First-principles data

Within PBEsol, Ba1 Pb1 Se2 in R-3m is found to have an elastic Debye temperature of 199.7 K. Within SCAN, HfZrTiMnAl3 in P3m1 (remark: doubtful: it includes the strain energy of another functional's geometry) is found to have a formation energy of -0.4 eV per atom. Au1 P1 Sr2 in Fm-3m was studied in PBEsol (remark: doubtful), where its mean electronic relative permittivity equals 23.37, its mean lattice thermal conductivity at 300 K equals 1.423 W/(m K), its mean lattice thermal conductivity at 300 K with a single isotope of each element equals 1.425 W/(m K) and its long-wavelength refractive index (mean over directions) equals 4.834. Within PBEsol, Hf1 N3 Ti1 W1 in P-3m1 is found to have a formation energy of -1.3 eV per atom. Ru2 Sb1 Zr1 in P4/mmm was studied in PET-MAD-S 1.6 (machine-learned potential), where its formation energy equals -0.5 eV per atom. Within HSE06, Au2 Ca1 P1 in Cm is found to have a density of states within about 0.2 eV of the Fermi level of 0.362 states/eV per atom and a mean Fermi velocity of 5.193 10⁵ m/s. Within HSE06, Au1 Pd1 Rh1 Zr1 in Pmmm (ε_[010] = +1.6%, uniaxial) is found to have a lowest optical phonon at the zone centre (negative if imaginary) of 110.8 cm⁻¹. Mg1 S2 Se1 Zn2 in Imm2 (keeping the CdZn2S2Se lattice) was studied in SCAN+rVV10, where its computed band gap equals 2.5 eV. Within r2SCAN, KCd2InSe2S2 in Fmm2 is found to have a volume of 29 Å³ per atom. Within HSE06, TiMoN in P4/nmm (on the lattice of HfMoN) (remark: without LO-TO splitting) is found to have a highest zone-center phonon of 529 cm⁻¹. Within PBEsol, Y4Au3Cd in P4/mmm (remark: without LO-TO splitting) is found to have a highest zone-center phonon of 172 cm⁻¹. Within AM05, Ca1 K1 Sb1 in P4/nmm is found to have a volume of 38 Å³ per atom. Within HSE06, Al3 Mg1 O1 in Pm-3m is found to have a lowest optical phonon at the zone centre (negative if imaginary) of -346.6 cm⁻¹. GdAsO4 in I41/amd (+2.25% shear strain between [110] and [001]) was studied in r2SCAN (remark: without LO-TO splitting), where its highest zone-center phonon equals 877 cm⁻¹. Experiment gives unstrained GdAsO4 (I41/amd) a highest zone-centre phonon of 887 cm⁻¹ (polarised Raman). Au1 Pd4 in I4/mmm was studied in optB88-vdW, where its density of states within about 0.2 eV of the Fermi level equals 1.325 states/eV per atom. Within SevenNet-l3i5 (machine-learned potential), Cu2 In1 Rh1 in P4/mmm is found to have a formation energy of -0.1 eV per atom. Within HSE06, Mo4 Sc1 Ti1 in F-43m (keeping the ScHfMo4 lattice) is found to have a density of states within about 0.2 eV of the Fermi level of 0.656 states/eV per atom. Cd5STe4 in I-4 (+1.12% shear strain between [001] and [110]) was studied in PBEsol, where its lowest optical phonon at the zone centre (negative if imaginary) equals 40.56 cm⁻¹. Within SevenNet-0 (machine-learned potential), Al1 Cu1 Nb4 in I422 is found to have an elastic constant C44 of 24.60 GPa, a Poisson's ratio (Hill average) of 0.430, a longitudinal speed of sound in a polycrystal of 5.147 km/s, a transverse speed of sound in a polycrystal of 1.805 km/s and an elastic Debye temperature of 238.8 K. Within r2SCAN, ordered Zr0.5Ti0.5B2 in P6/mmm ((1,1) superlattice) is found to have an electrons' mean free path at 300 K of 42.07 nm. Heusler Co2MnGa in Fm-3m (-1% biaxial strain in the (111) plane) was studied in HSE06 (remark: doubtful; without LO-TO splitting), where its highest zone-center phonon equals 264 cm⁻¹. As measured, Co2MnGa (Fm-3m) has a highest zone-centre phonon of 260 cm⁻¹ (film, room-temperature infrared reflectance and transmittance). Cd2 Se1 Te2 Zn1 in Cm was studied in rev-vdW-DF2 (remark: doubtful: it includes the strain energy of another functional's geometry), where its formation energy equals -0.5 eV per atom. MoPd3Zn2 in P4/mmm was studied in r2SCAN, where its density of states within about 0.2 eV of the Fermi level equals 0.464 states/eV per atom, its Drude plasma energy (mean over directions) equals 5.282 eV, its Drude plasma energy (in the basal plane) equals 5.444 eV, its Drude plasma energy (along c) equals 4.941 eV, its resistivity times mean free path, ρλ (mean over directions) equals 11.53 10⁻¹⁶ Ω m² and its resistivity times mean free path, ρλ (in the basal plane) equals 10.60 10⁻¹⁶ Ω m². Pb1 Si3 Sn4 in R3m was studied in PBEsol, where its density of states within about 0.2 eV of the Fermi level equals 0.157 states/eV per atom, its shear modulus (Hill average) equals 24.27 GPa, its Young's modulus (Hill average) equals 62.42 GPa, its elastic constant C11 equals 81.19 GPa, its elastic constant C12 equals 34.18 GPa and its elastic constant C13 equals 27.34 GPa.